Calculated properties

Crystal, Symmetry, System, Functional, Remark, Highest phonon wavenumber at q = 0 (without LO–TO splitting) [cm⁻¹], experiment
MoSeTe, -, "sheet, +3% uniaxial strain along a shortest lattice vector", PET-OMAD-S (machine-learned potential), without LO-TO splitting, 320, -
Y2Sc2BN5, #139, -, PET-OMAD-S (machine-learned potential), without LO-TO splitting, 1156, -
GdCuGa2, #65, -, PET-OMat-S (machine-learned potential), without LO-TO splitting, 246, -
cubic perovskite CsSnF3, -, -, DFT-LDA, without LO-TO splitting, 126, -
Ga4SbAs3, #215, at the lattice parameters of In4SbAs3, GFN1-xTB (tight binding), without LO-TO splitting, 177, -
Hf2AlC MAX phase, P63/mmc, -, DFT (PBEsol), without LO-TO splitting, 618, -
CsCl-type ScRu, -, -1.2% strain applied along the [001] axis, DFT (PBE), without LO-TO splitting, 211, -
trigonal Te, -, ε_biax = -1.5% in the (0001) plane, vdW-DF2, doubtful: it relaxed to a cell whose proportions differ from the given one's by over 8%; without LO-TO splitting, 123, unstrained Te (P3221): highest zone-centre phonon = 142 cm⁻¹ (Raman)
Al2AsSb, #160, "+2.4% (10-10) biaxial strain, out-of-plane dimension fixed", DFT (PBEsol), without LO-TO splitting, 333, -
SnSe2, P-3m1, on the lattice of PtSe2, PBE+D3(BJ), without LO-TO splitting, 239, -
In2GaNAs2, #44, -, PET-OMat-S (machine-learned potential), without LO-TO splitting, 471, -
ZnSnO3, #160, ε_biax = +2.4% in the (0001) plane, DFT-LDA, without LO-TO splitting, 574, -
Ca2TiCoO6, #123, -, PET-OMat-S (machine-learned potential), without LO-TO splitting, 760, -
ZrSiO4, I41/amd, -, DFT (PBEsol), without LO-TO splitting, 999, "highest zone-centre phonon = 1008 cm⁻¹ (zircon, tetragonal, Raman spectroscopy)"
TaSiC2, #156, -, MACE-MPA-0 (machine-learned potential), without LO-TO splitting, 737, -
TiSi, Cmmm, -0.8% uniaxial strain along [001], DFT (PBE), without LO-TO splitting, 358, -
SnZn2S3, #139, -, PET-MAD-S 1.6 (machine-learned potential), without LO-TO splitting, 304, -
CsTlSn2Cl6, #123, -, PET-OMat-S (machine-learned potential), without LO-TO splitting, 223, -
Fe4C, Pm-3m, -, PET-OMat-S (machine-learned potential), without LO-TO splitting, 656, -
AlBN2, #156, -, RPBE, without LO-TO splitting, 1008, -
zinc-blende GaSb, F-43m, -, PBE+D3(BJ), without LO-TO splitting, 225, "highest zone-centre phonon = 226 cm⁻¹ (by Raman scattering, on a bulk sample)"
ZrTa2, #139, -1.5% strain applied along the [001] axis, PET-MAD-S 1.6 (machine-learned potential), without LO-TO splitting, 144, -
Ru3Sn2, #166, -, PET-OMat-S (machine-learned potential), without LO-TO splitting, 246, -
zinc-blende ZnS, F-43m, "+1.6% uniaxial strain along [001], other dimensions held", DFT (PBE), without LO-TO splitting, 253, unstrained ZnS (F-43m): highest zone-centre phonon = 277 cm⁻¹ (Raman scattering at room temperature)